Computed values

According to LDA, CaCdHg6S8 [P-42m] (remark: without LO-TO splitting) has an ω_max(Γ) of 311 cm-1.

At the PBE+D3 level, P2 Pb1 Si1 [P3m1] (remark: without LO-TO splitting) shows an ω_max(Γ) of 522 cm-1.

At the LDA level, As1 Ga1 In1 Sb1 [P3m1] (remark: without LO-TO splitting) shows an ω_max(Γ) of 244 cm-1.

At the PBEsol level, zirconium germanate [Cmmm] (remark: without LO-TO splitting) shows an ω_max(Γ) of 766 cm-1. Measurements on ZrGeO4 (I41/a) find a highest zone-centre phonon of 802 cm⁻¹ (powder, Raman spectroscopy).

According to PET-OMAD-S (machine-learned potential), Al3 Ir1 Rh2 [Cmmm] (remark: without LO-TO splitting) has an ω_max(Γ) of 349 cm-1.

According to PBE, Ga1 N2 Y1 [R3̄m] (remark: without LO-TO splitting) has an ω_max(Γ) of 565 cm-1.

At the RPBE+D3 level, antifluorite lithium selenide [Fm3̄m] (remark: without LO-TO splitting) shows an ω_max(Γ) of 346 cm-1.

At the MACE-MPA-0 (machine-learned potential) level, Mg1 O6 Sn2 Zn1 [R3] (remark: without LO-TO splitting) shows an ω_max(Γ) of 596 cm-1.

At the PBE level, zirconium dioxide [P4₂/nmc] (-1.5% isotropic strain within the (001) plane) (remark: without LO-TO splitting) shows an ω_max(Γ) of 651 cm-1. In the lab, unstrained ZrO2 (tetragonal, P42/nmc) shows a highest zone-centre phonon of 648 cm⁻¹ (powder, Raman spectroscopy).

According to AM05, silicon (remark: without LO-TO splitting) has an ω_max(Γ) of 509 cm-1. In the lab, it shows a highest zone-centre phonon of 520 cm⁻¹ (diamond cubic, single crystal, micro-Raman).

At the PBEsol level, Cu2 Ni1 Pb1 S4 [I4̄] (remark: without LO-TO splitting) shows an ω_max(Γ) of 336 cm-1.

At the MACE-MPA-0 (machine-learned potential) level, magnesite (magnesium carbonate) [R3̄c] (remark: without LO-TO splitting) shows an ω_max(Γ) of 1400 cm-1. Experiment gives it a highest zone-centre phonon of 1446 cm⁻¹ (single crystal, Raman).

At the PBEsol level, titanium nitride (+1.5% axial strain in the [111] direction) (remark: without LO-TO splitting) shows an ω_max(Γ) of 530 cm-1.

At the GFN1-xTB (tight binding) level, B2NP [R3m] (-0.75% biaxial strain in the (0001) plane) (remark: without LO-TO splitting) shows an ω_max(Γ) of 961 cm-1.

At the SevenNet-0 (machine-learned potential) level, Ag2 Co1 [Fm3̄m] (remark: without LO-TO splitting) shows an ω_max(Γ) of 184 cm-1.

According to EAM (force field), Ti1 W1 [P2₁/m] (+1.5% isotropic strain within the (001) plane) (remark: without LO-TO splitting) has an ω_max(Γ) of 296 cm-1.